Task: estimate the PBEsol result for CdSn2Cl6 [P-31m] (remark: doubtful).
Answer: low-frequency dielectric constant 20.4

Task: estimate the PBEsol result for Mg₄Sn₂SiGeN₈ [P1, triclinic].
Answer: low-frequency dielectric constant 9.8

Q: What does PBEsol give for Na3LiAl4O8 [C2]?
A: The low-frequency dielectric constant is 6.8.

Task: estimate the PBEsol result for lead hafnium titanium oxide (Pb₂HfTiO₆) [P4mm, tetragonal].
Answer: low-frequency dielectric constant 153.8

Q: What does PBEsol give for SnGe₃O₈ [P2, monoclinic]?
A: The low-frequency dielectric constant is 14.7.

Q: What does LDA give for indium scandium nitride (InScN₂) [Pmmn, orthorhombic]?
A: The low-frequency dielectric constant is 40.1.

Task: estimate the PBEsol result for SnGeO4 [F222] (remark: doubtful).
Answer: low-frequency dielectric constant 13.8

Task: estimate the PBEsol result for magnesium metagermanate [C2/m, monoclinic].
Answer: low-frequency dielectric constant 8.6
Experiment gives MgGeO3 (Pbca) a static permittivity of 6.8 (polycrystal, microwave dielectric measurement).

Task: estimate the r2SCAN result for Zn2STe [P3m1] (remark: doubtful).
Answer: low-frequency dielectric constant 10.0

Q: What does r2SCAN give for ScGaY2N4 [Pm]?
A: The low-frequency dielectric constant is 15.0.

Q: What does LDA give for cesium hydrogen fluoride [I4/mcm, tetragonal]?
A: The low-frequency dielectric constant is 6.0.

Q: What does PBE give for Al₄PSb₂As [Cm, monoclinic] (remark: doubtful)?
A: The low-frequency dielectric constant is 12.6.

Task: estimate the PBE result for Si₂GeN₄ [Imma, orthorhombic].
Answer: low-frequency dielectric constant 14.6

Q: What does LDA give for zinc blende ZnS [F4̄3m, cubic]?
A: The low-frequency dielectric constant is 8.8.
Experiment gives ZnS (F-43m) a static permittivity of 8.3 (sphalerite, mineral).

Task: estimate the PBEsol result for Li₈S₃O [Pm3̄m, cubic].
Answer: low-frequency dielectric constant 10.5

Task: estimate the PBEsol result for SrCa₂AsBr₃ [P4/mmm, tetragonal] (remark: doubtful).
Answer: low-frequency dielectric constant 12.3